Computed values

r2SCAN+rVV10 run on tetragonal hafnium(IV) oxide (remark: doubtful) finished: directional harmonic mean hole mass ⟨1/mh*⟩⁻¹ = 1.217 m_0
r²SCAN run on Cd2TiO4 (space group No. 95) finished: directional harmonic mean hole mass ⟨1/mh*⟩⁻¹ = 1.333 m_0
GGA-PBEsol run on MgPb4SSe4 (space group I4/m), -1% biaxial strain in the (001) plane finished: directional harmonic mean hole mass ⟨1/mh*⟩⁻¹ = 0.171 m_0, E_strain = 2.747 meV/atom, mean in-plane normal stress in the tension-positive convention = -1.603 GPa
GGA-PBEsol run on rock-salt zinc monoxide, -1.5% strain applied along the [111] axis (remark: doubtful) finished: directional harmonic mean hole mass ⟨1/mh*⟩⁻¹ = 0.760 m_0; vs measured: unstrained ZnO (wurtzite, P63mc): hole mass = 0.59 m_e (single value)
r²SCAN run on Rb4IrO4 (space group No. 12) (remark: doubtful) finished: directional harmonic mean hole mass ⟨1/mh*⟩⁻¹ = 7.679 m_0
r²SCAN run on SrCdYTaO6 (space group No. 216) (remark: doubtful) finished: directional harmonic mean hole mass ⟨1/mh*⟩⁻¹ = 0.619 m_0
r²SCAN run on CsK2F3 (space group No. 164) (remark: doubtful) finished: directional harmonic mean hole mass ⟨1/mh*⟩⁻¹ = 4.027 m_0
GLLB-SC run on N (space group C2/m), at 1.5 GPa (remark: doubtful: the differences between the cells may be largely numerical noise or rounding) finished: directional harmonic mean hole mass ⟨1/mh*⟩⁻¹ = 5.053 m_0
TASK run on LiNbO3-type lithium metatantalate, +2% axial strain along [1-100] at fixed cross-section (remark: doubtful) finished: directional harmonic mean hole mass ⟨1/mh*⟩⁻¹ = 2.415 m_0
rVV10 run on C22H12N2O2S (space group No. 2), 1 GPa (remark: doubtful) finished: directional harmonic mean hole mass ⟨1/mh*⟩⁻¹ = 5.666 m_0
revTPSS run on molybdenum(IV) selenide (space group No. 187) finished: directional harmonic mean hole mass ⟨1/mh*⟩⁻¹ = 1.316 m_0, 50th-percentile optical transition energy = 3.804 eV; vs measured: MoSe2 (P63/mmc): hole mass = 0.6 m_e (monolayer, 80 K, micro-ARPES)
r²SCAN run on LiLa2AuO2Te2 (space group P-4m2), on the lattice of LiLa2AuO2Se2 finished: directional harmonic mean hole mass ⟨1/mh*⟩⁻¹ = 0.379 m_0
SG4 run on Mg2Be4Se3Te3 (space group P3m1) finished: directional harmonic mean hole mass ⟨1/mh*⟩⁻¹ = 0.427 m_0, Voigt–Reuss–Hill shear modulus = 24.55 GPa, E_Hill = 64.32 GPa, C11 = 94.96 GPa, C12 = 34.55 GPa
rVV10 run on C13H6S12 (space group No. 2) finished: directional harmonic mean hole mass ⟨1/mh*⟩⁻¹ = 1.166 m_0
r²SCAN run on BaCaNH (space group P63mc), +1.2% uniaxial strain along [0001] (remark: doubtful) finished: directional harmonic mean hole mass ⟨1/mh*⟩⁻¹ = 1.899 m_0
MS0 run on CsRbNiC2 (space group P-6m2) (remark: doubtful) finished: directional harmonic mean hole mass ⟨1/mh*⟩⁻¹ = 0.802 m_0
GGA-PBEsol run on HfZrMo4O16 (space group C2), -1% biaxial strain in the (001) plane finished: directional harmonic mean hole mass ⟨1/mh*⟩⁻¹ = 1.970 m_0, 50th-percentile optical transition energy = 6.397 eV, E_strain = 1.908 meV/atom, mean in-plane normal stress in the tension-positive convention = -2.113 GPa
r²SCAN run on LaTiNO2 (space group No. 24), (001) biaxial strain, ε = +2% (remark: doubtful) finished: directional harmonic mean hole mass ⟨1/mh*⟩⁻¹ = 0.988 m_0
SOGGA run on CN2OTe2 (space group No. 19) finished: directional harmonic mean hole mass ⟨1/mh*⟩⁻¹ = 1.577 m_0
DFT-LDA run on WS2 (space group P-6m2), at 4.5 GPa finished: directional harmonic mean hole mass ⟨1/mh*⟩⁻¹ = 0.823 m_0; vs measured: WS2 (single-layer 2H, P63/mmc): hole mass = 0.45 m_e (monolayer, doped, 85 K, ARPES)
rVV10 run on C9H8BrNO2 (space group P-1) finished: directional harmonic mean hole mass ⟨1/mh*⟩⁻¹ = 1.494 m_0
r2SCAN+D3(BJ) run on C12H12Cl4N2Pt (space group P-1) (remark: doubtful) finished: directional harmonic mean hole mass ⟨1/mh*⟩⁻¹ = 3.670 m_0
DFT-LDA run on ordered In0.75Ga0.25Se (space group No. 156), -0.8% strain applied along the [11-20] axis (remark: doubtful: the gap is so narrow that the bands may be inverted) finished: directional harmonic mean hole mass ⟨1/mh*⟩⁻¹ = 0.107 m_0
r²SCAN run on Ba3Be3As2PH3 (space group No. 146), (10-10) biaxial strain, ε = +2.4% (remark: doubtful: two programs disagree under PBEsol) finished: directional harmonic mean hole mass ⟨1/mh*⟩⁻¹ = 0.724 m_0, E_strain = 7.581 meV/atom